Computed values

A (010)-oriented film of FeSb$_{2}$ (iron diantimonide) (approximately 13 Å thick) was studied in GGA-PBEsol (remark: doubtful), where its work function equals 4.7 eV.
A two-dimensional structure of ordered Hf$_{0.5}$Zr$_{0.5}$SeS was studied in GGA-PBEsol, where its energy of mixing from HfZrS4 and HfZrSe4 as such sheets equals 1.166 meV/atom.
A neutral vacant Au site (Va$_{\mathrm{Au}}$) in Au$_{6}$Cs$_{4}$S$_{5}$ (P31m) (30-atom cell, chemical potentials of the pure elements) was studied in r2SCAN+D3(BJ) (remark: doubtful: it includes the strain energy of another functional's geometry), where its formation energy equals 1.3 eV.
The (100) surface of BaCu2As2 (I4/mmm) (6.3 Å film) was studied in GGA-PBEsol, where its density of states within about 0.2 eV of the Fermi level equals 0.539 states/eV per atom.
Within HSE06@PBE, the ordered Cd$_{0.5}$Zn$_{0.5}$Se(11-20) surface (R3m) (4.2 Å slab) is found to have a calculated band gap of 3.0 eV. Measurements on bulk Cd0.5Zn0.5Se (alloy, F-43m) find a band gap of 2.1 eV (experimental value quoted from Adachi's 2009 compilation).
Within DFT-LDA, the AuAg$_{3}$S$_{2}$(0001) surface (R32) (8.2 Å slab) is found to have an ionization energy of 6.2 eV.
the PtPdGe$_{2}$(100) surface (Pmn2$_{1}$) (7.3 Å slab) was studied in GGA-PBEsol, where its density of states within about 0.2 eV of the Fermi level equals 0.415 states/eV per atom.
Within PET-MAD-S 1.6 (machine-learned potential), the (110) surface of AgInTe2 (I-42d) (4.6 Å film) is found to have a surface energy of 0.3 J/m2.
A neutral vacant N site (Va$_{\mathrm{N}}$) (next to 1 Al and 3 Sc) in ordered Sc$_{0.5}$Ga$_{0.25}$Al$_{0.25}$N (P3m1) (periodic cell with 32 atoms) was studied in HSEsol, where its calculated widest gap near the Fermi level equals 1.577 eV, its calculated gap between filled and empty levels equals 0.642 eV, its net spin moment of the cell equals 1 μB and its largest spin moment on one atom equals 0.124 μB.
The (001) surface of α-cristobalite SiO2 (P41212) (5.3 Å film) was studied in HSE06@PBE, where its electron affinity equals 3.9 eV. Measurements on SiO2 (phase not stated) find an electron affinity of 0.9 eV.
NbTi3O8 (Cmmm) was studied in AM05, where its density of states within about 0.4 eV of the Fermi level equals 0.498 states/eV per atom.
Within GGA-PBE, a neutral vacant Ge site (Va$_{\mathrm{Ge}}$) (8-fold site) in NiPtGeSi (Pm) (periodic cell with 32 atoms) is found to have a mean outward shift of the defect site's first shell of neighbours of -0.056 Å and a largest shift of a host atom of 0.215 Å.
A neutral vacant Ta site (Va$_{\mathrm{Ta}}$) in Al$_{4}$TaTi (Amm2) (36-atom cell, chemical potentials of the pure elements) was studied in r²SCAN, where its formation energy equals 1.2 eV.
Within HSE06@PBE, a two-dimensional structure of WSSe (Cm) (N = 3 layers) (remark: doubtful) is found to have an ionization energy of 5.2 eV.
the NbTaC(11-20) surface (P3m1) (6.2 Å slab) was studied in GGA-PBEsol, where its work function equals 3.6 eV.
Within GGA-PBE, a (11-20) slab of ZnGeN$_{2}$ (zinc germanium dinitride) (R3m) (9.7 Å slab) is found to have an ionization energy of 5.3 eV.